DFT results

Crystal & Symmetry & Case & Theory & Remark & Theoretical energy band gap [eV] & measured \\
\hline
Sc₄O₃Se₂S(100) surface & C2 & film 17.5 angstroms in thickness & DFT-LDA & doubtful: the cells may differ in a second way, such as a distortion that only some of them made, so their differences needn't come from the stated change & 1.06 & - \\
face-centered cubic nickel(311) surface & - & film 9.4 angstroms in thickness & DFT (PBE) & - & 0.00 & bulk Ni (Fm-3m): band gap 0 eV (a metal, no gap) \\
MoReS3Se & Pm & - & DFT-LDA & - & 0.00 & - \\
In₂AlPAs₂(010) surface & Cm & film 6.3 angstroms in thickness & DFT-LDA & - & 0.57 & - \\
VGaSb & P3₁12 & - & DFT (PBEsol) & - & 0.00 & - \\
SnSi₃(112̄0) surface & P3m1 & 8.0 Å thick hydrogen-passivated film & HSEsol & - & 2.08 & - \\
In3GaTe2Se2 & Cm & sheet, 1 layer & hybrid DFT (HSE06) & - & 2.04 & - \\
orthorhombic silver aluminate(010) surface & - & film 6.9 angstroms in thickness & HSE06@PBE & - & 2.38 & bulk AgAlO2 (Pna21): band gap 2.83 eV \\
clinopyroxene magnesium metagermanate(001) surface & - & film 7.7 angstroms in thickness & HSE06@PBE & - & 3.52 & bulk MgGeO3 (Pbca): optical gap 5.68 eV (polycrystal, 295 K, diffuse reflectance) \\
hafnia (HfO₂) & P2₁2₁2 & - & HSEsol & - & 5.31 & HfO2 (phase not stated): band gap 5.68 eV \\
CsCNO(010) surface & Pnma & film 9.6 angstroms in thickness & HSE06@PBE & - & 5.61 & - \\
Si₂Ge₂H & - & free-standing 2D crystal, H → Br in the outermost H layer & HSE06@PBE & - & 1.07 & - \\
Ru₂CoNi(110) surface & Pmmm & film 8.4 angstroms in thickness & DFT (r2SCAN) & - & 0.00 & - \\
CoNiFe14N4 & I4/mmm & - & hybrid DFT (HSE06) & - & 0.00 & - \\
NaBiZrTiO₆ & Cm & - & hybrid DFT (HSE06) & - & 4.40 & - \\
CsNiCl3-type cesium cadmium bromide(101̄0) surface & - & film 13.2 angstroms in thickness & HSE06@PBE & - & 4.17 & bulk CsCdBr3 (P63/mmc): optical gap 4.1 eV (experimental value quoted from earlier work) \\
WSeTe & P3̄m1 & free-standing 2D crystal, 1 layer thick & DFT-LDA & - & 1.38 & - \\
rutile SnO2 & P42/mnm & - & DFT-LDA & - & 0.86 & band gap 3.6 eV (n-type) \\
hafnium titanate (HfTiO₄) & Pc & (010) slab, film 15.8 angstroms in thickness & hybrid DFT (HSE06) & doubtful: the cells may differ in a second way, such as a distortion that only some of them made, so their differences needn't come from the stated change & 4.87 & HfTiO4 (orthorhombic, Pbcn): optical gap 3.42 eV (film, annealed, indirect allowed transition, XPS Hf:Ti 0.38:0.62, optical absorption) \\
Nb₂BP(112̄0) surface & P6₃/mmc & film 8.4 angstroms in thickness & DFT (PBE) & - & 0.00 & - \\
B2 ScRu(110) surface & - & film 6.7 angstroms in thickness & LDA (VWN) & - & 0.00 & - \\
δ′-dititanium nitride(101) surface & - & film 11.2 angstroms in thickness & PW91 & - & 0.00 & - \\
wurtzite boron phosphide & P6₃mc & - & DFT (r2SCAN) & - & 1.15 & BP (zincblende, F-43m): band gap 2.1 eV (300 K) \\
Pt₂PBr & R3m & free-standing 2D crystal, 2-layer & DFT (PBE) & - & 0.20 & - \\
SnGeSeTe & Pm & - & PBE0@PBE & - & 1.25 & - \\
rutile germania(101) surface & P4₂/mnm & film 7.3 angstroms in thickness & HSE06@PBE & - & 4.06 & bulk GeO2 (rutile, P42/mnm): band gap 4.6 eV (single crystal, spectroscopic ellipsometry) \\
YAu₄In & F4̄3m & - & DFT-LDA & - & 0.00 & - \\
Na₂ZrSe₃ & P1̄ & - & HSE06@PBE & - & 2.31 & - \\
In₂SbBi & - & (112̄0)-oriented slab, ~7 Å thick ({110} of the parent cubic lattice), outermost Bi replaced by P & hybrid DFT (HSE06) & - & 0.84 & - \\
antifluorite lithium oxide(111) surface & - & film 10.7 angstroms in thickness & DFT (PBE) & - & 2.95 & bulk Li2O (Fm-3m): band gap 8.0 eV \\
Sr3Ca3Hg4 & Amm2 & - & DFT (PBEsol) & - & 0.00 & - \\
SiSSe & P3m1 & free-standing 2D crystal, 3-layer & HSE06@PBE & - & 0.92 & - \\